compound & symmetry & system & theory & remark & result & observed \\
\hline
ordered WS$_{0.5}$Se$_{1.5}$ & - & freestanding sheet, in-plane uniaxial ε = +1.6%, ⊥ shortest lattice translation, other dimensions kept constant & HSE06@PBE & doubtful & ionization energy 5.58 eV & - \\
trigonal GaY$_2$H$_9$ & P$\bar{3}$m1, no. 164 & - & revPBE & - & calculated smallest direct gap 2.688 eV & - \\
orthorhombic VMoGeSi$_3$ & Amm2, no. 38 & under 1.5 GPa pressure & r²SCAN & - & volume 13.3 Å³/atom & - \\
orthorhombic ordered Sn$_{0.5}$Ge$_{0.5}$O$_2$ & Cmmm, no. 65 & - & GGA-PBEsol & - & volume 10.8 Å³/atom & - \\
trigonal LiBS$_2$ & P3m1, no. 156 & uniaxial strain ∥ [0001]: +2% & r²SCAN & doubtful & hole mass (harmonic mean over directions) 0.887 m_e & - \\
In4Te2SeS & P3m1 & +0.5% uniaxial strain along [11-20] & HSE & doubtful: the step to a band edge, which was taken from another method's bands, may not hold here & calculated band gap 0.49 eV & - \\
tetragonal KLaRu$_2$O$_6$ & P4/mmm, no. 123 & - & HSEsol & - & calculated band gap 0.00 eV & - \\
orthorhombic FeVO$_4$ & Cmmm, no. 65 & - & GGA-PBE & not the ground state & net magnetic moment 0.56 μB/atom & - \\
monoclinic ordered TiSi$_{0.75}$Ge$_{0.25}$ & P2/m, no. 10 & - & PBEsol+SOC & - & calculated band gap 0.00 eV & - \\
tetragonal K$_2$SnCl$_6$ & - & - & GGA-PBE & - & density 2.506 g/cm³; mean distance to the nearest neighbour 2.662 Å; lattice constant a 7.182 Å; lattice constant c 10.52 Å; mean distance from the Cl site to its first shell of neighbours 2.473 Å & a = 7.058, c = 9.978 Å (diffraction); K2SnCl6 (Fm-3m): density 2.7 g/cm³ (specific gravity) \\
TiWSi4 & Amm2 & - & PET-OMat-S (machine-learned potential) & - & bulk modulus 151 GPa & - \\
D023 HfAl$_3$ & - & +1.5% equibiaxial strain in (100) & PET-MAD-S 1.6 (machine-learned potential) & - & energy relative to the unstrained cell 4.666 meV/atom; mean in-plane stress, positive in tension 2.982 GPa & - \\
trigonal Ta₂WNbP₄ & P3m1, no. 156 & - & SevenNet-l3i5 (machine-learned potential) & - & elastic constant C44 163.8 GPa & - \\
hexagonal ordered Rb$_{1.5}$K$_{0.5}$MnO$_3$ & P6$_3$/mcm, no. 193 & - & r²SCAN & - & largest spin moment on one atom 3.210 μB & - \\
tetragonal Fe$_3$Ni$_2$ & P4/mmm, no. 123 & +1% equibiaxial strain in (001) & GGA-PBEsol & - & volume 10.9 Å³/atom & - \\
cubic ordered Si$_{0.625}$Ge$_{0.375}$ & P$\bar{4}$3m, no. 215 & - & GGA-PBEsol & - & formation energy 0.01 eV/atom & - \\